{"formula": "rock-salt RbBr", "sg": "Fm-3m", "xc": "GW (G₀W₀@PBE)", "calculated smallest direct gap [eV]": 6.784, "expt.": "band gap = 7.2 eV"}
{"formula": "tin(IV) selenide (SnSe2)", "sg": "Ibam, orthorhombic", "case": "uniaxial strain ∥ [100]: +0.5%", "xc": "r2SCAN+D3(BJ)", "calculated smallest direct gap [eV]": 1.833, "expt.": "unstrained SnSe2 (CdI2 type, P-3m1): smallest direct gap = 1.62 eV (single crystal, 300 K, forbidden direct transitions, optical absorption edge)"}
{"formula": "ClHLi2O", "sg": "Pnma, orthorhombic", "case": "+2.4% equibiaxial strain in (001)", "xc": "r2SCAN+D3(BJ)", "calculated smallest direct gap [eV]": 5.805}
{"formula": "CuGaSSe", "sg": "Pmm2, orthorhombic", "xc": "PBEsol", "calculated smallest direct gap [eV]": 0.163, "expt.": "CuGaSSe (I-42d): optical gap = 1.92 eV (temperature not clearly stated, probably 77 K, absorption)"}